Calculated properties

According to PET-OMat-S (machine-learned potential), rhombohedral ordered Hg0.5Zn0.5Se [R3m] (remark: without LO-TO splitting) has a highest phonon wavenumber at q = 0 (without LO–TO splitting) of 194 cm⁻¹.
At the SevenNet-0 (machine-learned potential) level, beta′-RuNb (remark: without LO-TO splitting) shows a highest phonon wavenumber at q = 0 (without LO–TO splitting) of 52 cm⁻¹.
According to DFT (PBE), MgAg2La [Fm-3m] (remark: without LO-TO splitting) has a highest phonon wavenumber at q = 0 (without LO–TO splitting) of 166 cm⁻¹.
According to PET-MAD-S 1.6 (machine-learned potential), trigonal ordered Ga0.5Al0.5BN2 [P3m1] (remark: without LO-TO splitting) has a highest phonon wavenumber at q = 0 (without LO–TO splitting) of 1225 cm⁻¹.
In the lab, CsO (Immm) shows a highest zone-centre phonon of 742 cm⁻¹ (by Raman scattering). At the DFT (PBE) level, orthorhombic CsO [Immm] (remark: without LO-TO splitting) shows a highest phonon wavenumber at q = 0 (without LO–TO splitting) of 788 cm⁻¹.
According to DFT (PBEsol), cubic BiCuLi2 [Fm-3m] (P = 4 GPa) (remark: without LO-TO splitting) has a highest phonon wavenumber at q = 0 (without LO–TO splitting) of 365 cm⁻¹.
According to DFT (PBE), trigonal AlY2N3 [P-3m1] (P = 3 GPa) (remark: without LO-TO splitting) has a highest phonon wavenumber at q = 0 (without LO–TO splitting) of 626 cm⁻¹.
At the DFT (PBE) level, CuAu-ordered GaAs0.5P0.5 [P-4m2] (remark: without LO-TO splitting) shows a highest phonon wavenumber at q = 0 (without LO–TO splitting) of 331 cm⁻¹.
According to DFT (PBEsol), a nanosheet of WSe2 (strained +1% along both in-plane axes) (remark: without LO-TO splitting) has a highest phonon wavenumber at q = 0 (without LO–TO splitting) of 306 cm⁻¹.
Measurements on unstrained AlNaK2F6 (Fm-3m) find a highest zone-centre phonon of 590 cm⁻¹ (infrared band). According to DFT (PBEsol), cubic AlNaK2F6 [Fm-3m] (biaxially strained by +1% in the (111) plane) (remark: without LO-TO splitting) has a highest phonon wavenumber at q = 0 (without LO–TO splitting) of 568 cm⁻¹.
According to WC, tetragonal NbTeF2 [P4/mmm] (remark: without LO-TO splitting) has a highest phonon wavenumber at q = 0 (without LO–TO splitting) of 560 cm⁻¹.
At the MEAM (force field) level, CaF2-type Al2Pt (biaxially strained by +1% in the (001) plane) (remark: without LO-TO splitting) shows a highest phonon wavenumber at q = 0 (without LO–TO splitting) of 431 cm⁻¹.